First-principles data

1. RuWNbTi (space group Pmmm, No. 47): MACE-MPA-0 (machine-learned potential) lowest optical phonon at the zone centre (negative if imaginary) 139.3 cm⁻¹
2. GaV$_2$C MAX phase: r2SCAN+rVV10 volume 11.7 Å³ per atom
3. Ga$_3$Pd$_2$Ca (space group P6/mmm, No. 191): DFT-r2SCAN density of states within about 0.2 eV of the Fermi level 0.450 states/eV per atom
4. Ga$_2$In$_4$P$_3$As$_3$ (space group P3m1, No. 156), under 2 GPa pressure: PBEsol+D3 (remark: doubtful: the gap is so narrow that the bands may be crossed or inverted) calculated smallest direct gap 0.099 eV
5. dhcp Pd: TM volume 14.7 Å³ per atom; vs experimental value: Pd (Fm-3m): volume 14.75 Å³/atom (diffraction)
6. SiO$_2$ (space group P2$_1$/c, No. 14), (100)-plane biaxial strain: +0.75%: r2SCAN+D4 mean electronic relative permittivity 2.163, long-wavelength refractive index (mean over directions) 1.471; vs experimental value: unstrained SiO2 (amorphous): electronic permittivity 2.15 (high-frequency dielectric constant); unstrained SiO2 (quartz, P3121): refractive index 1.553 (at 589.3 nm, 293 K)
7. orthorhombic Sb$_2$Se$_3$, ε$_{biax}$ = -3% in the (010) plane, all other strains zero: r2SCAN+D3(BJ) mean in-plane stress, positive in tension -2.045 GPa
8. NiCu2 (space group I4/mmm), on the lattice of NiAu2: DFT-HSE06 density of states within about 0.2 eV of the Fermi level 0.383 states/eV per atom, mean Fermi velocity 6.570 10⁵ m/s
9. In$_4$As$_2$NP (space group Cm, No. 8), +3% axial strain in the [001] direction: BEEF-vdW energy relative to the unstrained cell 4.705 meV/atom, uniaxial stress, positive in tension 2.044 GPa
10. Al$_3$InN$_3$P (space group Pm, No. 6): DFT-PBEsol bulk modulus 141 GPa
11. InCu$_4$Mn (space group F$\bar{4}$3m, No. 216), +1% axial strain in the [110] direction: DFT-PBEsol magnetic moment 0.67 μB per atom
12. ordered AgGaS$_{1.5}$Te$_{0.5}$ (space group P3m1, No. 156): HLE17 density of states within about 0.2 eV of the Fermi level 0.294 states/eV per atom